Calculated properties

MgFe9Ga2 in P-3m1 | r2SCAN | modulus of rigidity (G) 44 GPa | elastic modulus (E) 121 GPa
monoclinic VO (vanadium monoxide) in No. 12, spin-restricted | r2SCAN | ΔEf -2.14 eV/atom; vs experimental value: VO (face-centred cubic, Fm-3m): formation enthalpy -431.8 kJ/mol, or -2.238 eV/atom (298 K)
monoclinic BiK18P5 in No. 8 | r2SCAN+rVV10 | ΔEf -0.38 eV/atom
monoclinic Na2TeO3 (sodium tellurite) in No. 14, (1 0 0) facet | r2SCAN | E_surf 0.24 J/m^2
KBaSb in F-43m | diffusion Monte Carlo on cohesion (with LDA's fixed nodes) | atomisation energy per atom calculated with diffusion QMC 2.87 eV/atom
Ti6Ge in P31m | r2SCAN | ΔEf -0.23 eV/atom
TlMg2OsO6 in P1 | HSE06 | maximum local magnetic moment 1.41 Bohr magnetons | μ_0M_s 0.00 T | min(E_non-FM) − EFM -41.4 meV per magnetic atom
brannerite-type manganese metavanadate | r2SCAN+U | modulus of rigidity (G) 46 GPa | elastic modulus (E) 115 GPa
hexagonal Pt3Co in No. 187 | r2SCAN | maximum local magnetic moment 2.30 Bohr magnetons | μ_0M_s 0.65 T | magnitude of the spin polarisation P at the Fermi energy 52 % | min(E_non-FM) − EFM 17 meV per magnetic atom; vs experimental value: Pt3Co (Pm-3m): ordered moment 1.64 μB (for Co, polarized neutron diffraction), saturation magnetisation 0.377 T
orthorhombic Ti2CaSrO6 in No. 63 | r2SCAN | cell volume per atom 11.6 Å³/atom
monoclinic Ga2PdO3 in No. 6 | r2SCAN | ΔEf -1.67 eV/atom
FeWBr3Cl3 in Pmma | r2SCAN+U+rVV10 | cell volume per atom 27.0 Å³/atom
monoclinic V2Nb28Si5 in No. 12, spin-restricted | r2SCAN | ΔEf -0.22 eV/atom
orthorhombic TiGaBiS5 in No. 19 | r2SCAN+rVV10 | ΔEf -0.91 eV/atom
Sr2CrOsO6 in R-3 | r2SCAN | cell volume per atom 11.9 Å³/atom
monoclinic La3Si3Sb in No. 12 | r2SCAN | mass density 5.44 g cm⁻³ | energy above the lowest-energy combination of other phases 36 meV per atom | cohesive energy of the solid 5.00 eV/atom | DOS at the Fermi level 0.33 per eV per atom
tetragonal Mn4MgTe5 in No. 139 | r2SCAN+rVV10 | magnetization M 0.00 μB/atom
TiW2O7 in Pbam | r2SCAN+U+rVV10 | ΔEf -2.36 eV/atom
cubic ZnFe2W in No. 225 | r2SCAN | magnetization M 0.00 μB/atom
monoclinic AlBO3 (aluminum orthoborate) in No. 15 | PBE0 | calculated band-gap energy 9.40 eV
monoclinic GaY4N5 in No. 10 | r2SCAN | cell volume per atom 14.2 Å³/atom
LiCaP in P4/nmm | r2SCAN | mass density 2.25 g cm⁻³ | energy above the lowest-energy combination of other phases 17 meV per atom | cohesive energy of the solid 3.54 eV/atom
orthorhombic Mn2PbF6 in No. 31 | r2SCAN+U | calculated band-gap energy 3.95 eV
tetragonal BeIr5Sc2B2 in No. 127 | r2SCAN | ΔEf -0.89 eV/atom